Calculated properties

formula, symmetry, method, remark, result, experimental value
skutterudite As₃Co, -, B3LYP, -, ΔE_f -0.1 eV per atom, -
cubic RbBH4, F-43m, DFT-r2SCAN, -, ΔE_f -0.5 eV per atom, RbBH4 (Fm-3m): formation enthalpy -59 kcal/mol
A15 GeV₃, Pm3̄n, RPBE, -, site-resolved spin magnetic moment of V 0.00 μB, -
defect stannite HgIn₂Te₄, -, PBE0, -, calculated bandgap 1.8 eV, "band gap 0.9 eV (defect stannite, single crystal, 300 K, direct, E perpendicular to c, electroreflectance)"
CuP2, P21/c, DFT-HSE06, -, calculated direct gap E_g^dir 1.61 eV, -
NiO, Fm-3m, BLYP, -, site-resolved spin magnetic moment of Ni 1.38 μB, "ordered moment 2 μB (rock salt, for Ni)"
chalcopyrite AgGaS₂, -, RPBE, the highest polar mode's, ω_TO(Γ) 321 cm-1, -
triclinic FeGeH₆O₆, P1, r2SCAN+D3, D3 may have made this false, V/N 7 Å³/atom, -
pyrite-type As₂Pt, -, rev-vdW-DF2, -, lattice parameter a 6.034 Å, a = 5.966 Å (pyrite)
La3LuSe6, Pnnm, BLYP, -, V/N 29 Å³/atom, "volume 26.68 Å³/atom (193 K, diffraction)"
hexagonal Si₂Y, -, rVV10, -, ΔE_f -0.4 eV per atom, -
monoclinic Ca₃O₆W, P2₁/c, r2SCAN+D4, -, V/N 13 Å³/atom, volume 12.91 Å³/atom (diffraction)